Computed values

We ran DD-r2SCANH on Cs2Rb2BeAsP [No. 160] ((0001) in-plane biaxial strain of +2.25%, no out-of-plane cell relaxation) and found that its calculated energy gap is 2.01 eV.
We ran r2SCAN on Au5Ag [No. 65] (uniaxially strained by +0.5% along [010]) and found that its maximum first-shell Ag–neighbour separation r_max is 2.926 Å and its average transverse strain is -0.213 %.
In the lab, ZnSnP2 (I-42d) shows a thermal conductivity of 4.2 W/(m K) (polycrystal, 300 K, flash thermal diffusivity). We ran PBEsol on ZnSnP2 [P-4m2] and found that its lowest optical-branch frequency at the BZ center (negative for an imaginary mode) is 79.44 cm-1, its orientation-averaged phonon thermal conductivity at 300 K is 48.75 W/m·K, its κL perpendicular to c at 300 K is 51.24 W/m·K, its c-axis lattice thermal conductivity at 300 K is 43.76 W/m·K and its orientation-averaged phonon thermal conductivity at 300 K for isotopically pure material is 58.12 W/m·K.
When CaPtN [P4/mmm] is calculated with PBEsol, the E_f is -0.77 eV per atom.